Task: estimate the AM05 result for FeRuRh$_{10}$ (C2/m, monoclinic) (remark: not the ground state).
Answer: calculated E$_{gap}$ 0.0 eV

Q: What does hybrid DFT (HSE06) give for VSiW (I4mm)?
A: The Debye temperature derived from elastic moduli is 430.8 K.

Q: What does DFT (r2SCAN) give for K$_{2}$ZnGeCl$_{6}$ (R3, rhombohedral) (+3% biaxial strain in the (10-10) plane)?
A: The elastic strain energy is 1.357 meV/atom and the mean in-plane stress σ$_{∥}$ (positive = tensile) is 0.251 GPa.

Task: estimate the BLYP result for NbPt$_{2}$ (I4/mmm, tetragonal).
Answer: E$_{form}$ -0.7 eV/atom

Q: What does DFT (r2SCAN) give for RuTiCN (Amm2)?
A: The V/N is 10 Å^3/atom.

Task: estimate the DFT-PBEsol result for Hg$_{6}$S$_{5}$Se (P31m, trigonal).
Answer: calculated E$_{gap}$ 0.0 eV

Task: estimate the rVV10 result for ZnP$_{2}$ (P$\bar{3}$m1, trigonal).
Answer: softest optical mode frequency at q = 0 (negative if unstable) 110.6 cm^-1

Task: estimate the DFT-PBEsol result for AuIn3 (Pmm2).
Answer: E$_{form}$ 0.0 eV/atom

Q: What does WC give for Cr$_{4}$N (Cmmm, orthorhombic) (at 7.5 GPa)?
A: The V/N is 10 Å^3/atom.

Q: What does RPA@r2SCAN give for Li$_{2}$TlNO$_{4}$ (I$\bar{4}$2m, tetragonal)?
A: The E$_{form}$ is -0.9 eV/atom.

Task: estimate the hybrid DFT (HSE06) result for CsCuAlF6 (C2).
Answer: largest local magnetic moment (spin contribution) 0.848 μ_B

Q: What does DFT (r2SCAN) give for NaLiCuPS$_{4}$ (I$\bar{4}$, tetragonal) (remark: doubtful: the cell and its end members may not have kept one structure)?
A: The mixing energy relative to Na$_{2}$CuPS$_{4}$ and Li$_{2}$CuPS$_{4}$ in the I$\bar{4}$ structure is -13.81 meV/atom.

Q: What does DFT-PBEsol give for WC-type TaC (P-6m2) (+2.25% shear strain between [11-20] and [1-100])?
A: The softest optical mode frequency at q = 0 (negative if unstable) is 502.8 cm^-1.

Task: estimate the DFT (r2SCAN) result for MgTiIrIn (F-43m).
Answer: V/N 17 Å^3/atom

Q: What does r2SCAN+rVV10 give for FeBr4 (Cmmm) (remark: doubtful: it relaxed to a cell whose proportions differ from the given one's by over 8%)?
A: The V/N is 27 Å^3/atom.

Task: estimate the DFT-PBEsol result for Mg$_{3}$Hg$_{2}$O$_{5}$ (C2/m, monoclinic).
Answer: softest optical mode frequency at q = 0 (negative if unstable) 22.72 cm^-1

Task: estimate the r2SCAN+SOC result for hexagonal FeGe.
Answer: magnetization M 1.1 μB per atom
When FeGe (cubic B20, P213) is measured, the saturation moment per atom is 0.5 μB.

Q: What does WC give for CsCl-type LuZn?
A: The E$_{form}$ is -0.3 eV/atom.

Q: What does optPBE-vdW give for Ta$_{2}$Mo$_{2}$C$_{3}$ (R3m, rhombohedral)?
A: The calculated E$_{gap}$ is 0.0 eV.

Q: What does DFT-PBEsol give for Hf2ZrIn3 (Cmmm) (remark: without LO-TO splitting)?
A: The highest phonon wavenumber at q = 0 (without LO–TO splitting) is 197 cm^-1.

Task: estimate the PET-OMAD-S (machine-learned potential) result for LaMo$_{2}$Ge$_{2}$C (P4/mmm, tetragonal).
Answer: modulus of rigidity (Hill average) 78.09 GPa, modulus of elasticity (Hill average) 198.1 GPa, stiffness matrix element C11 324.1 GPa, stiffness matrix element C12 74.62 GPa, stiffness matrix element C13 76.28 GPa and stiffness matrix element C33 205.9 GPa

Q: What does SevenNet-l3i5 (machine-learned potential) give for Hf2Al (P63/mmc)?
A: The softest optical mode frequency at q = 0 (negative if unstable) is 50.06 cm^-1.

Task: estimate the PBE0+SOC result for Rb$_{2}$PdS$_{2}$ (Immm, orthorhombic).
Answer: calculated E$_{gap}$ 3.0 eV

Task: estimate the hybrid DFT (HSE06) result for Ca$_{2}$HfZrSb$_{4}$ (P2/m, monoclinic).
Answer: V/N 28 Å^3/atom

Q: What does hybrid DFT (HSE06) give for spinel Si$_{3}$N$_{4}$ (+3% uniaxial strain along [111])?
A: The calculated min. direct gap is 4.489 eV.
Measurements on unstrained Si3N4 (γ, spinel, Fd-3m) find a band gap of 5.05 eV (direct).

Q: What does LDA (VWN) give for MgIrNi2C (P4/mmm)?
A: The N(E) within ~0.2 eV of E$_{F}$ is 0.557 states/eV per atom.

Q: What does DFT (r2SCAN) give for NaCuC$_{2}$ (P4/mmm, tetragonal) (+1% biaxial strain in the (110) plane)?
A: The V/N is 17 Å^3/atom.

Q: What does MACE-MPA-0 (machine-learned potential) give for Zr$_{3}$NbAg$_{2}$ (P4/mmm, tetragonal)?
A: The V/N is 21 Å^3/atom.

Task: estimate the DFT (r2SCAN) result for Ba$_{2}$InBiO$_{6}$ (Fm$\bar{3}$m, cubic).
Answer: E$_{form}$ -2.2 eV/atom

Q: What does AM05 give for Ag$_{2}$SiSe$_{3}$ (Imm2, orthorhombic)?
A: The N(E) within ~0.2 eV of E$_{F}$ is 0.072 states/eV per atom.

Q: What does DFT-PBEsol give for Cu$_{2}$SiS$_{2}$Te (Imm2, orthorhombic) (at 8 GPa)?
A: The softest optical mode frequency at q = 0 (negative if unstable) is 57.16 cm^-1.

Q: What does rVV10 give for Hf$_{2}$TiSe$_{6}$ (R$\bar{3}$, rhombohedral) (+3% biaxial strain in the (0001) plane, other dimensions held)?
A: The elastic strain energy is 17.46 meV/atom and the mean in-plane stress σ$_{∥}$ (positive = tensile) is 3.590 GPa.